Computed values

With r²SCAN, we obtain for BaLuAgTe3 (Cmcm) a mean atomic volume of 32.0 Å³ per atom. With GGA-PBEsol, we obtain for cubic MgPtGe (F-43m, cubic) a magnetization M of 0.00 μB/atom. With r²SCAN, we obtain for rhombohedral Zr2S3Cl (R-3m, rhombohedral) a G-modulus of 22 GPa and an E-modulus of 56 GPa. With HSE06+D3, we obtain for hexagonal MoSe2 (P6_3/mmc, hexagonal) (remark: without LO-TO splitting) a highest phonon wavenumber at q = 0 (without LO–TO splitting) of 379 cm^-1. When MoSe2 (bilayer, P63/mmc) is measured, the highest zone-centre phonon is 354 cm⁻¹ (few layers, 2 layers, 4 K, near-resonant Raman). With LDA, we obtain for cubic LiCaZn12 (Fm-3c, cubic) a magnetization M of 0.00 μB/atom. Calculations on Lu2S3 (Immm) (temperature: 300) with Boltzmann equation in PET-MAD, on a structure that the potential relaxed and DFT didn't yield a coherence fraction κC/κL at 300 K (MLIP, BTE) of 0.81 %, a MLIP-BTE ratio of four-phonon to total scattering for heat-conducting modes at T = 300 K of 10.3 %, a phonon mean free path at 50% cumulative lattice thermal conductivity at 300 K (BTE, machine-learning potential) of 51.5 nm, a lattice thermal conductivity along the a axis at 300 K from the Boltzmann transport equation with a machine learning interatomic potential of 11.68 W/m-K, a BTE-calculated LTC along the b axis at 300 K using a machine-learning force field (MLFF) of 5.49 W/m-K and a MLIP-based BTE lattice thermal conductivity along c at 300 K of 10.49 W/m-K. With r²SCAN, we obtain for tetragonal CdSbP (P4_122, tetragonal) a ΔHf of -0.11 eV per atom. With r²SCAN, we obtain for orthorhombic DyMg7 (Cmcm, orthorhombic) a G-modulus of 12 GPa and an E-modulus of 32 GPa. With r²SCAN, Reuss's bound at 300 K, we obtain for Cu a r2SCAN Reuss-averaged bulk modulus at 300 K of 152.5 GPa. When it is measured, the bulk modulus is 140 GPa (293 K, soft). With r²SCAN, we obtain for orthorhombic Be2AsP (P2_12_12_1, orthorhombic) a D_calc of 3.58 g cm⁻³, an E_hull (compound itself excluded from the hull) of 136 meV/atom and a crystal binding energy relative to isolated atoms of 3.62 eV per atom. With r²SCAN, we obtain for cubic Cs2SnH6 (Fm-3m, cubic) a D_calc of 3.63 g cm⁻³ and a crystal binding energy relative to isolated atoms of 2.17 eV per atom. With r²SCAN+rVV10, we obtain for rhombohedral NaGaGeAs2 (R3m, rhombohedral) (temperature: 300) a largest principal value of the r2SCAN BTE lattice thermal conductivity tensor at 300 K of 6.83 W/m-K, an isotope-pure κph at T = 300 K, averaged over directions (BTE, r2SCAN) of 5.26 W/m-K, a four-phonon scattering rate of heat-carrying phonons normalized to their total rate at 300 K (Boltzmann equation, r2SCAN functional) of 14.5 %, a r2SCAN BTE mean free path Λ50 at 50% thermal conductivity accumulation at 300 K of 22.0 nm, a κph,a (300 K, r2SCAN BTE) of 6.83 W/m-K and a lattice thermal cond. κ_latt ∥ b (T = 300 K, r2SCAN, Boltzmann eq.) of 6.83 W/m-K. With r²SCAN, we obtain for Rb2UWSb2O12 (P2) a largest principal value of the r2SCAN BTE lattice thermal conductivity tensor at 300 K of 3.24 W/m-K. With perturbation theory (r²SCAN), we obtain for tetragonal Zn2BiSb3 (P4_1, tetragonal) (temperature: 600, bands: hse06, carriers: electrons, doping: 19) an electronic contribution to the dielectric constant as entered in AMSET of 14.1. Calculations on tetragonal TiRu2O6 (P4_2/mnm, tetragonal) with r²SCAN yield a magnetization M of 0.00 μB/atom. With HSE, we obtain for orthorhombic Ga4GeSiAs4 (Imm2, orthorhombic) a theoretical band gap of 1.58 eV. With HSE, we obtain for tetragonal SrMg2Al2N4 (P4/m, tetragonal) a theoretical band gap of 3.67 eV. With r²SCAN, we obtain for Pb2Lu2O5 (P-4m2) a magnetization M of 0.00 μB/atom. With r²SCAN, we obtain for tetragonal HfZrCu (P4/nmm, tetragonal) a G-modulus of 54 GPa and an E-modulus of 141 GPa. With r²SCAN+rVV10, we obtain for CuPt-ordered In2AsP (temperature: 300) a largest principal value of the r2SCAN BTE lattice thermal conductivity tensor at 300 K of 33.99 W/m-K, an isotope-pure κph at T = 300 K, averaged over directions (BTE, r2SCAN) of 33.39 W/m-K, a four-phonon scattering rate of heat-carrying phonons normalized to their total rate at 300 K (Boltzmann equation, r2SCAN functional) of 31.0 %, a r2SCAN BTE mean free path Λ50 at 50% thermal conductivity accumulation at 300 K of 676.3 nm, a κph,a (300 K, r2SCAN BTE) of 32.94 W/m-K and a lattice thermal cond. κ_latt ∥ b (T = 300 K, r2SCAN, Boltzmann eq.) of 32.94 W/m-K. Calculations on orthorhombic CrWO4 (Cmmm, orthorhombic) with r²SCANh yield a maximum local moment m_max of 2.42 μ_B, a volume magnetization μ0M of 0.00 T and a FM stabilisation energy against the most favourable competing order of -19 meV per magnetic atom. Calculations on the (11-3) surface of Rb2HgZn2GeTe6 (C2/c) with r²SCAN (remark: perhaps lowered by a distortion) yield a γ_surf of 0.26 J/m^2. With r²SCAN, we obtain for tetragonal MgIn (I4_1/a, tetragonal) a G-modulus of 14 GPa and an E-modulus of 37 GPa. Calculations on tetragonal NbZn2Ga (P4/mmm, tetragonal) with GGA-PBEsol yield a bulk resistivity at room temperature of 6.9 uOhm cm. With r²SCAN, we obtain for HgIn (I41md) a middle principal plasma frequency normalised by the highest of 0.86, a solar-weighted absorptance of a planar surface of 19 %, a visible light transmittance of a film 10 nm thick of 17 %, a localized surface plasmon resonance quality factor −ε1/ε2 at 633 nm of 1.20, a spectral reflectance at 633 nm of 80 % and a polarization contrast in reflectance at 633 nm of 6 points. Calculations on hexagonal ScWC2(10-12) (P6_3/mmc, hexagonal) with r²SCAN yield a γ_surf of 2.11 J/m^2. With HSE, we obtain for CaHfSi2O7 (C2) a theoretical smallest direct gap of 6.95 eV. With r²SCAN+U, we obtain for orthorhombic Ba8Sr2Mg2Ga2OsTa2W3O30 (Immm, orthorhombic) a theoretical band gap of 0.33 eV. Calculations on cubic Ac2MgIn(110) (Fm-3m, cubic) with GGA-PBEsol yield a γ_surf of 0.76 J/m^2. Calculations on monoclinic V2W3O14 (P2_1/c, monoclinic) (temperature: 300) with r²SCAN+U yield an average lattice thermal conductivity of the isotopically pure crystal at 300 K (BTE, r2SCAN+U) of 1.80 W/m-K, a four-phonon scattering fraction for heat-carrying modes at 300 K from the Boltzmann transport equation with r2SCAN+U of 13.1 % and a phonon mean free path at 50% cumulative lattice thermal conductivity at 300 K (BTE, r2SCAN+U) of 2.4 nm. Calculations on tetragonal NbMoO4 (I4_1md, tetragonal) with r²SCAN+U with independent particles and r²SCAN+U's gap, at long wavelengths yield a zero-frequency birefringence at the independent-particle level of 0.117 and a zero-frequency IPA refractive index n(0) of 2.59. Calculations on rhombohedral FeBe7GaB (R-3m, rhombohedral) with GGA-PBEsol yield a D_calc of 3.92 g cm⁻³, an E_hull (compound itself excluded from the hull) of 241 meV/atom and a N(EF) of 0.24 per eV per atom.